KNaCu2S2 in Pmma (Cm chemical order, 57% hetero-pairs) was studied in DFT-PBEsol (remark: doubtful: it relaxed to a cell whose proportions differ from the given one's by over 8%), where its volume equals 19 Å^3/atom.
In the lab, PtAl2 (Fm-3m) shows a volume of 17.20 Å³/atom (diffraction). fluorite-type PtAl2 in Fm-3m was studied in DFT (LDA), where its volume equals 17 Å^3/atom.
Within N12, CAsF5N2OS2 in P21/c (remark: doubtful: it includes the strain energy of another functional's geometry) is found to have an E_f of -1.1 eV atom⁻¹.
Na2MgI4 in Cmmm was studied in DFT-HSE06, where its theoretical band gap equals 4.4 eV.
HfTiVTa2C5 in Pm (+0.8% biaxial strain in the (001) plane) was studied in DFT-r2SCAN, where its average DOS within approximately ±0.4 eV of the Fermi level equals 0.313 states/eV per atom, its E(ε) − E(0) equals 2.572 meV atom⁻¹ and its mean in-plane stress σ∥ (positive = tensile) equals 4.654 GPa.
NbZrB2 in Amm2 was studied in MACE-MPA-0 (machine-learned potential), where its E_f equals -0.7 eV atom⁻¹.
Within SCAN, RbScGaF7 in Imma (remark: doubtful: it includes the strain energy of another functional's geometry) is found to have an E_f of -3.5 eV atom⁻¹.
CsTlLi2Br4 in I-42m was studied in DFT-HSE06, where its theoretical band gap equals 4.5 eV.
In3GaAl2Sb5P in Cm was studied in DFT-PBEsol, where its theoretical band gap equals 0.2 eV.
MnFe4Ni15 in P4/mmm was studied in DFT-r2SCAN, where its lattice constant a equals 3.522 Å, its c-axis lattice parameter equals 17.61 Å, its D_calc equals 8.808 g/cm3 and its nearest-neighbor distance averaged over all atoms equals 2.476 Å.
LaPdAuSn2 in P4/nmm was studied in DFT-r2SCAN, where its lattice constant a equals 4.663 Å, its c-axis lattice parameter equals 10.80 Å, its D_calc equals 9.611 g/cm3, its nearest-neighbor distance averaged over all atoms equals 2.823 Å, its minimum first-shell distance around Pd equals 2.588 Å and its distance from Pd to its farthest first-shell neighbor equals 2.675 Å.
YIrP in P-6m2 was studied in vdW-DF2, where its elastic Debye temperature θD equals 251.2 K.
Within r2SCAN+D3(BJ), CH4N2O in Pnma is found to have a volume of 8 Å^3/atom.
H8TiP2F6 in P-3m1 was studied in HSE06+D3 (remark: doubtful), where its effective mass of electrons equals 4.99 m_0.
Within DFT-PBEsol, Ti2TaVN2 in P4mm (-0.5% biaxial strain in the (100) plane) is found to have a volume of 12 Å^3/atom.
Within AM05, PbZn4Te5 in I-4m2 (remark: doubtful: it includes the strain energy of another functional's geometry) is found to have an E_f of -0.3 eV atom⁻¹.
Sr2Rh4NiP3 in P-4m2 (+2% isotropic strain within the (100) plane) was studied in DFT-PBEsol (remark: doubtful), where its E(ε) − E(0) equals 7.166 meV atom⁻¹.
FeSi-type RuSi (-0.75% isotropic strain within the (111) plane) was studied in DFT-r2SCAN, where its volume equals 13 Å^3/atom.
Within rev-vdW-DF2, CaLiBi in P63/mmc is found to have an E_f of -0.8 eV atom⁻¹.
Within MACE-MPA-0 (machine-learned potential), V2Mn4GeSi in I4mm is found to have a polycrystalline shear modulus in the Voigt-Reuss-Hill approximation of 96.97 GPa, an isotropic Young's modulus in the Voigt–Reuss–Hill (VRH) scheme of 250.3 GPa, a highest zone-center phonon frequency of the computed cell of 316.2 cm⁻¹, an energy measured from that of the P4/mmm ordering with an unlike-pair fraction of 100% of 71.21 meV atom⁻¹, a Poisson's ratio (Voigt–Reuss–Hill average) of 0.291 and a polycrystalline P-wave velocity of 6.656 km s⁻¹.
Within vdW-DF2, AuNi2IO6 in R3 (constrained to the AgNi2IO6 lattice) (remark: doubtful: the cells may be in different spin or electronic states, so their differences needn't come from the stated change) is found to have a maximum atom-resolved spin moment of 1.348 μ_B.
SrCo3V4O12 in Im-3 was studied in DFT-HSE06 (remark: doubtful: the run may have ended in a false, metastable or unconverged electronic or spin state), where its maximum atom-resolved spin moment equals 1.007 μ_B.
CaBi2TiO6 in P-6m2 was studied in DFT-r2SCAN, where its E_f equals -2.1 eV atom⁻¹.
SrB6 in Pm-3m was studied in DFT (LDA), where its volume equals 10 Å^3/atom.
Within DFT-HSE06, In3GaAl2As5P in Cm is found to have a theoretical smallest direct gap of 1.382 eV and a median photon energy of the optical transitions of 4.655 eV.
Within OFR2, FeCo4Sn5 in P4/mmm is found to have a total magnetic moment per atom of 0.4 μB per atom.
Within SevenNet-0 (machine-learned potential), Sr2HfBiO6 in P-1 is found to have an E_f of -2.6 eV atom⁻¹.
Within DFT-r2SCAN, Cd4Sn3S7 in Imm2 is found to have a volume of 22 Å^3/atom.
Ge9Si7 in P3m1 was studied in DFT-r2SCAN, where its theoretical band gap equals 0.5 eV.
Y2MnIr4As3 in P-4m2 was studied in DFT-HSE06 (remark: not the ground state; doubtful: it includes the strain energy of another functional's geometry), where its E_f equals -0.9 eV atom⁻¹.
Ir7Al in I4/mmm was studied in DFT-PBEsol (remark: without LO-TO splitting), where its highest optical phonon frequency at Γ equals 281 cm⁻¹.
Within DFT-r2SCAN, CoRh2Se2S2 in Imma is found to have a lattice constant a of 6.924 Å, a length of lattice vector b of 7.009 Å, a c-axis lattice parameter of 9.865 Å, a D_calc of 6.753 g/cm3 and a nearest-neighbor distance averaged over all atoms of 2.240 Å.